DFT results

When TaMo$_{6}$ [I4/mmm, tetragonal] is calculated with DFT (r2SCAN), the average volume per atom is 16 Å^3/atom.
We ran LAK on YLuH$_{2}$O$_{2}$S$_{2}$ [Pm, monoclinic] (remark: doubtful: it includes the strain energy of another functional's geometry) and found that its enthalpy of formation is -2.3 eV per atom.
When MgAu5Bi [P4/mmm] is calculated with DFT (r2SCAN), the DOS within ~0.4 eV of E$_{F}$ is 0.348 states/eV per atom.
We ran r2SCAN+rVV10 on the (111) face of Rb$_{2}$RuI$_{6}$ [Fm$\bar{3}$m, cubic] (thickness t = 19.1 Å) (remark: doubtful: it includes the strain energy of another functional's geometry) and found that its E$_{surf}$ is 0.1 J/m2.
We ran DD-RSH-CAM on the Li$_\text{Ag}$ defect in BaAgTeF [P4/nmm, tetragonal] (1 out of 8) and found that its theoretical largest energy gap near the Fermi level is 3.120 eV and its theoretical HOMO-LUMO energy gap ΔE$_{HL}$ is 3.120 eV.
When the (010) surface of Sc6NiZn5 [Cmmm] (13.9 Å film) is calculated with DFT (LDA) (remark: doubtful: it includes the strain energy of another functional's geometry), the E$_{surf}$ is 1.7 J/m2.
We ran HISS on the (010) face of Sr$_{2}$Ag$_{2}$ZrS$_{5}$ [C2/m, monoclinic] (thickness t = 7.7 Å) and found that its theoretical E$_{g}$^dir is 3.356 eV.
We ran PBEsol+DMFT on the Ba$_\text{Sr}$ defect (site 3 of 3) in Sr$_{3}$CaFe$_{4}$O$_{12}$ [Amm2, orthorhombic] (1 out of 6) and found that its largest long-lived d-shell local moment in the paramagnetic state is 3.651 Bohr magnetons and its instantaneous d-shell moment (maximum over sites) is 3.825 Bohr magnetons.
When Mo substituting for Zr (14-fold site) in Zr3GeN [Cmcm] (1 in 18) is calculated with mBEEF (remark: doubtful: it includes the strain energy of another functional's geometry), the substitutional energy is 1.8 eV.
When Pd2Te3 [R-3c] is calculated with DFT-PBEsol, the a-axis length is 7.134 Å and the cell length c is 16.09 Å.
We ran DFT (LDA) on CoPt$_{5}$ [Cmmm, orthorhombic] and found that its DOS within ~0.2 eV of E$_{F}$ is 1.437 states/eV per atom, its spin polarization P close to the Fermi level is -32.18 % and its maximum spin magnetic moment on a single atom is 1.996 Bohr magnetons.
When NaNiO$_{2}$ [P2$_{1}$/c, monoclinic] is calculated with hybrid DFT (HSE06), the maximum spin magnetic moment on a single atom is 0.894 Bohr magnetons. Experiment gives NaNiO2 (monoclinic Jahn-Teller distorted layered structure, C2/m) an ordered moment of 1 μB (powder, for Ni, neutron diffraction).
We ran hybrid DFT (HSE06) on Te substituting for S (site 2 of 3) in a sheet of HfPt2S3Se3 (1 in 9) (remark: doubtful: it includes the strain energy of another functional's geometry) and found that its substitutional energy is -0.2 eV.
We ran hybrid DFT (HSE06) on the (110) surface of V5Cr4Zn [P4/mmm] (8.2 Å film) and found that its DOS within ~0.2 eV of E$_{F}$ is 0.508 states/eV per atom.
We ran DFT (r2SCAN) on the Au$_\text{Nb}$ defect in 1T-NbS$_{2}$ (1 out of 9) (remark: doubtful: it includes the strain energy of another functional's geometry) and found that its substitutional energy is 4.7 eV.
We ran DFT (LDA) on Hf$_{4}$Cr$_{2}$CN$_{5}$ [P$\bar{3}$m1, trigonal] and found that its DOS within ~0.4 eV of E$_{F}$ is 0.357 states/eV per atom, its spin polarization P close to the Fermi level is 11.34 % and its maximum spin magnetic moment on a single atom is 2.141 Bohr magnetons.